{"compound": "cubic zirconium(IV) oxide", "method": "HSEsol", "calculated minimum direct band gap [eV]": 5.349, "experiment": "ZrO2 (monoclinic, P21/c): smallest direct gap 5.3 eV (electron energy loss spectroscopy)"}
{"compound": "Be₄CdS₅", "space_group": "R3m, rhombohedral", "method": "PET-MAD-S 1.6 (machine-learned potential)", "minimum optical phonon frequency ω_min at the Γ point (imaginary modes negative) [cm⁻¹]": 51.11}
{"compound": "Ga6P4SbAs", "space_group": "Cm", "method": "PBE0", "calculated energy band gap [eV]": 2.40}
{"compound": "Pb₄V₃O₁₃Se", "space_group": "R3m, rhombohedral", "method": "PBE+U", "net magnetization [μB per atom]": 0.14}
{"compound": "NbTaK₂O₆", "space_group": "Amm2, orthorhombic", "method": "hybrid DFT (HSE06)", "calculated energy band gap [eV]": 3.11, "experiment": "KTa0.5Nb0.5O3 (alloy): band gap 3.6 eV"}
{"compound": "HfZrSe4", "space_group": "P-4m2", "method": "DFT-PBE", "calculated minimum direct band gap [eV]": 0.363}
{"compound": "Li₄AsH", "space_group": "I4₁/a, tetragonal", "system": "-2.25% strain along [001], no Poisson relaxation", "method": "HSE06@PBE", "calculated minimum direct band gap [eV]": 2.053}
{"compound": "Ge₃Si", "space_group": "P3m1, trigonal", "system": "biaxially strained by -1.2% in the (0001) plane", "method": "DFT-PBEsol", "remark": "doubtful: the gap is so narrow that the bands may be crossed or inverted", "calculated energy band gap [eV]": 0.11}
{"compound": "NbZrP", "space_group": "Pnma, orthorhombic", "system": "biaxially strained by +2.4% in the (001) plane", "method": "DFT-PBE", "D(E) averaged from about 0.4 eV below to about 0.4 eV above E_F [states/eV per atom]": 0.441}
{"compound": "Ga₂In₂PAs₂Sb", "space_group": "Pmm2, orthorhombic", "system": "uniaxial [001] strain of +0.8%", "method": "revPBE+D3(BJ)", "calculated energy band gap [eV]": 0.00}
{"compound": "ZnPbO₂", "space_group": "P4mm, tetragonal", "system": "+2.4% strain along [110], no Poisson relaxation", "method": "DFT (LDA)", "calculated minimum direct band gap [eV]": 1.933}
{"compound": "RhCu5Al2", "space_group": "R-3m", "method": "DFT-PBEsol", "D(E) averaged from about 0.2 eV below to about 0.2 eV above E_F [states/eV per atom]": 0.304}
{"compound": "titanium(III) nitride", "method": "GFN1-xTB (tight binding)", "remark": "without LO-TO splitting", "ω_max(Γ) [cm⁻¹]": 289}
{"compound": "tetragonal bismuth(III) oxychloride", "system": "uniaxial [110] strain of +4.5%", "method": "PBE+D3(BJ)", "cell volume per atom [Å³ per atom]": 18.9, "experiment": "unstrained BiOCl (P4/nmm): volume 18.59 Å³/atom (diffraction)"}
{"compound": "Ge₇Si", "space_group": "P3m1, trigonal", "system": "biaxially strained by +2% in the (0001) plane", "method": "Tersoff (force field)", "minimum optical phonon frequency ω_min at the Γ point (imaginary modes negative) [cm⁻¹]": 71.80}
{"compound": "AlGaIn₂P₄", "space_group": "P-4m2, tetragonal", "method": "B3PW91", "calculated energy band gap [eV]": 2.44, "experiment": "Al0.25Ga0.25In0.5P (alloy, F-43m): band gap 2.25 eV (disordered alloy, at direct-indirect crossover composition)"}
{"compound": "SnTiPb₂O₆", "space_group": "Pmm2, orthorhombic", "method": "DFT-PBEsol", "electron band mass [mₑ]": 0.60}
{"compound": "HgCsBr₃", "space_group": "Pm-3m, cubic", "system": "uniaxial [111] strain of -3%", "method": "PET-MAD-S 1.6 (machine-learned potential)", "cell volume per atom [Å³ per atom]": 34.6, "experiment": "unstrained HgCsBr3 (Pm-3m): volume 38.42 Å³/atom (diffraction)"}
{"compound": "WTiO₅", "space_group": "Amm2, orthorhombic", "system": "uniaxial [001] strain of +1.5%", "method": "DFT (r2SCAN)", "calculated energy band gap [eV]": 0.00}
{"compound": "MnSrSbF", "space_group": "P4/nmm, tetragonal", "system": "uniaxial [001] strain of +3%", "method": "RPBE", "calculated minimum direct band gap [eV]": 0.529}
{"compound": "BiSnLi", "space_group": "F-43m, cubic", "method": "PET-OMat-S (machine-learned potential)", "cell volume per atom [Å³ per atom]": 32.4}
{"compound": "GaInSb₂", "space_group": "P3m1, trigonal", "method": "PET-OMat-S (machine-learned potential)", "modulus of rigidity (Hill average) [GPa]": 20.95, "aggregate Young's modulus Y (VRH) [GPa]": 53.35, "elastic constant C11 [GPa]": 68.37, "elastic constant C12 [GPa]": 27.77, "elastic constant C13 [GPa]": 19.34, "elastic constant C33 [GPa]": 83.22}
{"compound": "zinc indium telluride", "space_group": "Fd-3m, cubic", "method": "DFT (r2SCAN)", "calculated minimum direct band gap [eV]": 0.380, "experiment": "ZnIn2Te4 (I-4): smallest direct gap 1.87 eV (reflectivity)"}
{"compound": "TaNb2W4Al", "space_group": "P4/mmm", "method": "MACE-MPA-0 (machine-learned potential)", "cell volume per atom [Å³ per atom]": 16.7}